Computed values

Magnéli phase V5O9 by vdW-DF-cx → spin contribution to the V magnetic moment 1.19 μB
VOCl (Pmmn) by DFT-r2SCAN → spin contribution to the V magnetic moment 1.50 μB [experiment: ordered moment = 1.3 μB (for V, 2 K, neutron powder diffraction)]